DFT results

At the r2SCAN+rVV10 level, Ac3Ge2C12 [P-3m1, No. 164] shows a volume per atom of 15.3 Å³/atom.
At the r2SCAN level, GaTaTe2 [P-6m2] shows a volume per atom of 28.3 Å³/atom.
According to MS2, HfCu2Si2 [I4/mmm, No. 139] has a volume per atom of 13.8 Å³/atom.
At the HSE06+D3 level, Sb2S3 [P-3m1] shows a volume per atom of 23.5 Å³/atom. When Sb2S3 (Pnma) is measured, the volume is 24.37 Å³/atom (diffraction).
At the r2SCAN+rVV10 level, Tl2Ti2O7 [Fd-3m, No. 227] shows a volume per atom of 11.7 Å³/atom.
According to r2SCAN, MgVOsIr [Pmma, No. 51] has a volume per atom of 14.2 Å³/atom.
According to r2SCAN, Cu5Mo4O12 [C2/m, No. 12] has a volume per atom of 13.0 Å³/atom.
According to LDA, GaTi36O18 [P3m1, No. 156] has a volume per atom of 11.7 Å³/atom.
According to HSE06, Hf2TaO5N [P21/c, No. 14] has a volume per atom of 11.2 Å³/atom.
According to HSE06, Y12AgNb3O28 [P2, No. 3] has a volume per atom of 13.1 Å³/atom.
At the r2SCAN+rVV10 level, Nb3Sb2Te5 [I-43m, No. 217] shows a volume per atom of 23.9 Å³/atom.
At the r2SCAN level, MgNi2Sn [Fm-3m, No. 225] shows a volume per atom of 14.3 Å³/atom. In experiments on it, the volume is 14.17 Å³/atom (diffraction).
According to r2SCAN+rVV10, Ga3GeSe3 [R3m, No. 160] has a volume per atom of 24.0 Å³/atom.
According to r2SCAN, KBa7Ni9Ru3Zn4GeAs15 [Pmm2] has a volume per atom of 21.2 Å³/atom.
At the HSE06 level, Mg2Zn5O7 [I4/mmm, No. 139] shows a volume per atom of 9.6 Å³/atom.
At the r2SCAN+rVV10 level, In4ZrSe6 [P-3m1, No. 164] shows a volume per atom of 28.4 Å³/atom.
At the r2SCAN+rVV10 level, NaInI3 [R-3, No. 148] shows a volume per atom of 39.0 Å³/atom.
At the r2SCAN level, Zr4Tl2AlN2 [R3m, No. 160] shows a volume per atom of 18.1 Å³/atom.
At the r2SCAN+rVV10 level, Sr3As4Te3 [P2/c, No. 13] shows a volume per atom of 31.6 Å³/atom.
According to r2SCAN+rVV10, Li4CuGa2SbS8 [Pmn21, No. 31] has a volume per atom of 20.1 Å³/atom.
According to r2SCAN, Ni16Ge15Te [Amm2, No. 38] has a volume per atom of 14.0 Å³/atom.
At the r2SCAN+rVV10 level, ordered SiSe1.5S0.5 [C2, No. 5] shows a volume per atom of 24.6 Å³/atom.
According to r2SCAN, Ce4C3N [Pm-3m, No. 221] has a volume per atom of 17.2 Å³/atom.
At the r2SCAN level, Pd5Pb3 [Cmcm, No. 63] shows a volume per atom of 19.1 Å³/atom.